First-principles data

[PET-OMat-S (machine-learned potential)] Al2B2N2SbAs (Cm): bulk modulus B0 = 118 GPa
[DFT (PBEsol)] Ca2 La4 N1 P1 Sn2 (I4/mmm): electronic density of states near the Fermi level (within about 0.2 eV) = 0.576 states/eV per atom
[RPA@r²SCAN] Ti2Ga (I4/mmm): enthalpy of formation = -0.39 eV atom⁻¹; vs experimental value: Ti2Ga (P63/mmc): formation enthalpy -0.4042 eV/atom (powder, 298 K, direct synthesis calorimetry)
[rVV10] ordered GeS1.5Se0.5 (Pm), +1% biaxial strain in the (100) plane: lowest ω_opt(Γ) (< 0 if imaginary) = 83.72 cm^-1
[PET-OMAD-S (machine-learned potential)] Al1 Nb2 V3 (R-3m), -1.2% biaxial strain in the (11-20) plane: V/N = 14.7 Å³/atom
[HSE06 hybrid DFT] Bi1 Se3 Tl3 (R3m): computed band gap = 1.14 eV
[PET-MAD-S 1.6 (machine-learned potential)] As2 Bi5 In7 (R3m): V/N = 35.4 Å³/atom
[N12-SX] ordered Ge0.7Si0.3 (Imm2): computed band gap = 1.11 eV
[DFT (PBEsol)] As1 Ga2 N1 (P3m1), -1% biaxial strain in the (0001) plane: V/N = 16.4 Å³/atom
[HSE06 hybrid DFT] Al1 Ga1 O3 (P2_1/m): computed lowest direct bandgap = 5.331 eV; vs experimental value: Al1 Ga1 O3 (alloy, R-3c): band gap 6.45 eV (film, XPS energy-loss onset)
[DFT (PBEsol)] Pt3 Zn5 (Cmmm) (remark: without LO-TO splitting): maximum zone-center phonon frequency (no LO-TO splitting) = 235 cm^-1
[PET-OMat-S (machine-learned potential)] Hf1 Mg1 Pd2 (Fm-3m), +1% biaxial strain in the (111) plane: V/N = 17.5 Å³/atom
[DFT (PBEsol)] Au5 Mg4 Nb2 Pd1 (I4/mmm): electronic density of states near the Fermi level (within about 0.4 eV) = 0.473 states/eV per atom, Voigt–Reuss–Hill shear modulus = 48.30 GPa, E_Hill = 128.1 GPa, Γ-point frequency of the computational cell's topmost phonon branch = 308.1 cm^-1, ΔE_mix vs. P4/mmm Mg2NbPd3 and P4/mmm Mg2NbAu3 = 1.291 meV/atom, Hill-averaged Poisson ratio = 0.326
[MGGAC] LaPtI (P-3m1): computed lowest direct bandgap = 1.282 eV
[SCAN+rVV10] ordered Ta0.25Nb0.75Mo (Pmmm): electronic density of states near the Fermi level (within about 0.2 eV) = 0.579 states/eV per atom
[HSE06 hybrid DFT] Cu6 Ta1 V1 Zn4 (I4/mmm): V/N = 13.3 Å³/atom